First-principles data

* cubic K2ScO6Cl [Fm-3m, no. 225]: DFT-PBEsol lowest optical phonon at the zone centre (negative if imaginary) 17.94 cm⁻¹
* rhombohedral CdSiBr6 [R-3, no. 148]: DFT-PBEsol elastic Debye temperature 189.8 K
* tetragonal BaAlGeF [P4/nmm, no. 129]: hybrid DFT (HSE06) formation energy -1.82 eV per atom
* orthorhombic Ba2ZnAsP [Ima2, no. 46]: hybrid DFT (HSE06) formation energy -1.08 eV per atom
* MnNb2Rh3 [P4/mmm]: DFT-PBEsol (remark: not the ground state) formation energy -0.30 eV per atom
* tetragonal Ir2CoGa [P4/mmm, no. 123]: DFT (r2SCAN) (remark: not the ground state; doubtful) lowest optical phonon at the zone centre (negative if imaginary) 80.37 cm⁻¹
* tetragonal SrMg2Si2 [I4/mmm, no. 139]: DFT-PBEsol resistivity at 300 K 35.2 μΩ cm
* Cd2Sn2BiAs3 [C2]: r2SCAN+rVV10 formation energy -0.10 eV per atom
* orthorhombic NbPtAl2 [Cmmm, no. 65]: HISS computed band gap 0.00 eV
* rhombohedral Cd2SSe [R3m, no. 160], (0001)-plane biaxial strain: -3%: DFT (r2SCAN) lattice constant a 4.120 Å, lattice constant c 21.41 Å, density 5.315 g/cm³, mean distance to the nearest neighbour 2.552 Å, shortest distance from S to its first shell of neighbours 2.528 Å, longest distance from S to its first shell of neighbours 2.542 Å
* Rb4SSe [P4/mmm]: DFT (r2SCAN) volume 41.3 Å³ per atom
* orthorhombic SrAu2PdGe [Imm2, no. 44]: hybrid DFT (HSE06) density of states within about 0.2 eV of the Fermi level 0.375 states/eV per atom
* InTe [Fm-3m], -1% uniaxial strain along [111]: DFT (r2SCAN) volume 30.1 Å³ per atom [lab value: unstrained InTe (Fm-3m): volume = 29.22 Å³/atom (diffraction)]
* CaMgAgGa [F-43m]: PET-OMAD-S (machine-learned potential) shear modulus (Hill average) 18.63 GPa, Young's modulus (Hill average) 49.47 GPa, elastic constant C11 61.49 GPa, elastic constant C12 40.89 GPa, elastic constant C44 27.69 GPa, Poisson's ratio (Hill average) 0.327
* monoclinic HfZr2C [C2/c, no. 15]: optB88-vdW (remark: doubtful: it includes the strain energy of another functional's geometry) energy of mixing from Zr3C and Hf3C in the Immm structure 5.645 meV/atom
* monoclinic MgZn4HgSe4Te2 [Cm, no. 8]: DFT (r2SCAN) volume 26.3 Å³ per atom